DFT results

Task: estimate the r²SCAN result for Ge$_{3}$P$_{4}$ (P$\bar{4}$3m) (remark: without LO-TO splitting).
Answer: highest zone-center phonon 371 cm-1

Task: estimate the r²SCAN result for Ca$_{4}$PdZn intermetallic (P4/mmm).
Answer: density 3.151 g/cm³, mean distance to the nearest neighbour 3.100 Å, lattice constant a 3.630 Å, lattice constant c 13.28 Å and mean distance from the Pd site to its 8 nearest neighbours 3.063 Å

Task: estimate the GFN1-xTB (tight binding) result for B$_{2}$NP (P$\bar{4}$m2) ((110) biaxial strain, ε = +1.5%).
Answer: lowest optical phonon at the zone centre (negative if imaginary) 231.6 cm⁻¹

Task: estimate the GGA-PBEsol result for MgGeAsP (I212121).
Answer: bulk modulus 63 GPa

Experiment gives CuI (F-43m) a volume of 27.74 Å³/atom (diffraction).
Task: estimate the LAK result for gamma-CuI (F-43m).
Answer: volume 29.2 Å³/atom

Q: What does GGA-PBEsol give for Sc$_{2}$SiTe (R3m) (lattice parameters set to Sc$_{2}$GeTe values)?
A: The resistivity from phonons at 300 K (in the basal plane) is 34.20 μΩ cm, the resistivity from phonons at 300 K (along c) is 29.14 μΩ cm, the electron-phonon coupling constant λ is 0.188 and the electrons' mean free path at 300 K is 11.60 nm.

Q: What does BEEF-vdW give for HfMoP (hafnium molybdenum phosphide) (P$\bar{6}$2m)?
A: The density of states within about 0.2 eV of the Fermi level is 0.397 states/eV per atom.

Q: What does r2SCAN+rVV10 give for PtTeI2 (P21/m)?
A: The lowest optical phonon at the zone centre (negative if imaginary) is 36.49 cm⁻¹.

Task: estimate the r²SCAN result for Cs2K3NaH4F2 (C2) (+1.5% biaxial strain in the (001) plane, other dimensions held) (remark: without LO-TO splitting).
Answer: highest zone-center phonon 866 cm-1

Task: estimate the WC result for ordered GeS$_{0.5}$Te$_{0.5}$ (Cm) ((001) biaxial strain, ε = +1%).
Answer: volume 23.0 Å³/atom

Task: estimate the WC result for La$_{2}$AgAu intermetallic (R$\bar{3}$m).
Answer: calculated band gap 0.00 eV

Task: estimate the r²SCAN result for Zn$_{3}$MgSe$_{3}$Te (P3m1) ((11$\bar{2}$0) biaxial strain, ε = -0.5%).
Answer: volume 24.9 Å³/atom

Q: What does GGA-PBEsol give for Ca$_{2}$ZnO$_{3}$ (calcium zinc oxide) (Cc)?
A: The lowest optical phonon at the zone centre (negative if imaginary) is 74.37 cm⁻¹, the mean electronic relative permittivity is 3.697 and the long-wavelength refractive index (mean over directions) is 1.923.

Q: What does r²SCAN give for ZrMoIr$_{6}$ intermetallic (P4/mmm)?
A: The formation energy is -0.58 eV/atom.

Q: What does HSE06+D3(BJ) give for CuCdI$_{3}$ (copper cadmium iodide) (C2/m)?
A: The bulk modulus is 25 GPa.

Q: What does PET-OMAD-S (machine-learned potential) give for InBP$_{2}$ (Pmc2$_{1}$) (remark: without LO-TO splitting)?
A: The highest zone-center phonon is 704 cm-1.

Task: estimate the AM05 result for ordered AlP$_{0.25}$As$_{0.75}$ (Pmm2) (remark: without LO-TO splitting).
Answer: highest zone-center phonon 411 cm-1

Q: What does r2SCAN+D4 give for Ga$_{2}$STe$_{2}$ (Imm2) (pressurized to 2 GPa)?
A: The volume is 26.8 Å³/atom.

Q: What does MS-PBEl give for HgCdZnMgSe$_{4}$ (I$\bar{4}$)?
A: The hole mass (harmonic mean over directions) is 0.254 m_e and the energy of mixing from Mg2CdHgSe4 and Zn2CdHgSe4 in the I-42m structure is 0.844 meV/atom.

Q: What does HSE06+D3(BJ) give for Zr$_{2}$HfS$_{2}$Se$_{4}$ (P3m1) (pressurized to 1.5 GPa)?
A: The calculated smallest direct gap is 1.565 eV.

Q: What does ωB97X give for WCs$_{2}$O$_{2}$F$_{4}$ (C2/m)?
A: The calculated band gap is 9.46 eV.

Measurements on TiMgO3 (R-3) find a band gap of 3.7 eV (298 K).
Q: What does HSE give for LiNbO3-type TiMgO$_{3}$ (R3c)?
A: The calculated band gap is 5.03 eV.

Q: What does r²SCAN give for SnSi$_{6}$C (P$\bar{4}$2m)?
A: The volume is 18.7 Å³/atom.

Q: What does GGA-PBEsol give for Zr$_{2}$Co$_{2}$Ni intermetallic (Immm)?
A: The bulk modulus is 176 GPa.